First-principles data

Q: What does DFT-PBEsol give for InTlAsBr in Fmmm, No. 69?
A: The cell volume per atom is 28 Å³/atom.

Q: What does PBE+D3 give for B2AlP2As in P3m1, No. 156?
A: The cell volume per atom is 15 Å³/atom.

Q: What does PBE+rVV10L give for LuTaN2F2 in P-4m2?
A: The cell volume per atom is 12 Å³/atom.

Q: What does rev-vdW-DF2 give for Sc2Ge2Te5 in P-3m1, No. 164 (+0.5% uniaxial strain along [1-100])?
A: The cell volume per atom is 29 Å³/atom.

Task: estimate the PBE+D3 result for perovskite cesium calcium chloride.
Answer: cell volume per atom 32 Å³/atom

Q: What does PBE+D3(BJ) give for ZrHfS2Se2 in P-3m1, No. 164 (+2% biaxial strain in the (0001) plane)?
A: The cell volume per atom is 24 Å³/atom.

As measured, unstrained MgB2 (P6/mmm) has a volume of 9.68 Å³/atom (diffraction).
Q: What does DFT-r2SCAN give for AlB2-type MgB2 in P6/mmm (+3% uniaxial strain along [1-100])?
A: The cell volume per atom is 10 Å³/atom.

Q: What does DFT (LDA) give for Ga3Al2InN3P3 in P31m (+3% biaxial strain in the (11-20) plane)?
A: The cell volume per atom is 16 Å³/atom.